## YClIBr in C2
HSE06+D3 results
cell volume per atom: 39.1 Å^3/atom

## Nb3In in Pm-3n, at 6 GPa
r2SCAN meta-GGA results
cell volume per atom: 18.1 Å^3/atom
expt.: Nb3In (Pm-3n) at ambient pressure: volume = 18.64 Å³/atom (diffraction)